Calculated properties

| Crystal | Space group | System | Theory | Remark | Result | experiment |
|---|---|---|---|---|---|---|
| CuFe₂IO₆ | R3 | - | HSE06 | - | magnetic moment 0.00 μB/atom | - |
| HS₂Ta | R3m | - | MACE-MPA-0+D3(BJ) (machine-learned potential) | - | bulk modulus B 53 GPa | - |
| F₂GeN₂Sr₂ | P3̄m1 | - | r2SCAN | - | E_f -1.96 eV/atom | - |
| Ni₂SbSn | P6̄m2 | - | TM | - | E_f -0.37 eV/atom | - |
| CaMg₃O₂S₂ | C2 | - | r2SCAN | - | mean atomic volume 16.8 Å³ per atom | - |
| Al₂BiGa₂Sb₃ | C2 | - | PET-MAD-S 1.6 (machine-learned potential) | - | E_f -0.18 eV/atom | - |
| Li₂N₂Si | I4/mmm | - | PET-OMat-S (machine-learned potential) | - | E_f -0.43 eV/atom | - |
| Ti2TaCu6 | P6/mmm | - | PBEsol | without LO-TO splitting | highest phonon wavenumber at q = 0 (without LO–TO splitting) 273 cm⁻¹ | - |
| MoPt2 | Immm | -1.5% uniaxial strain along [100] | r2SCAN | without LO-TO splitting | highest phonon wavenumber at q = 0 (without LO–TO splitting) 181 cm⁻¹ | - |
| AlInO₆W | P312 | - | r2SCAN | - | ε(0) 28.0 | - |
| Co₂MgMn | P4/mmm | -2.25% biaxial strain in the (001) plane | LDA | - | mean density of states in a window of roughly ±0.2 eV centred on EF 0.900 states/eV per atom; mean carrier speed at the Fermi energy 1.860 10⁵ m/s; spin polarization P close to the Fermi level 58.77 %; largest local spin magnetic moment μ_spin 1.864 μB | - |
| HfS₅TeTiZr | P1 | - | LDA | - | E_f -1.57 eV/atom | - |
| cadmium diphosphide (CdP₂) | I4₁22 | - | MN15-L | - | calculated energy band gap 1.23 eV | CdP2 (P43212): band gap 2.02 eV (single crystal, 293 K) |
| MgPb₃S₄ | R3̄m | - | HSE06 | - | volumetric mass density 6.622 g/cm³; mean nearest-neighbour distance 2.863 Å; lattice constant a 4.072 Å; length of lattice vector c 40.56 Å; avg. NN distance at the Mg site (6 neighbors) 2.718 Å | - |
| Hf4RhIn | P4/mmm | - | r2SCAN | - | lattice constant a 3.251 Å; length of lattice vector c 11.55 Å; volumetric mass density 12.67 g/cm³; mean nearest-neighbour distance 2.957 Å | - |
| AlLa | P6₃/mmc | - | r2SCAN | - | phonon-induced electrical resistivity parallel to the basal plane at 300 K 71.01 micro-ohm cm; e-ph resistivity at 300 K (I ∥ c) 57.03 micro-ohm cm; electron-phonon coupling parameter 0.630; average distance an electron travels between collisions at 300 K 3.311 nm | - |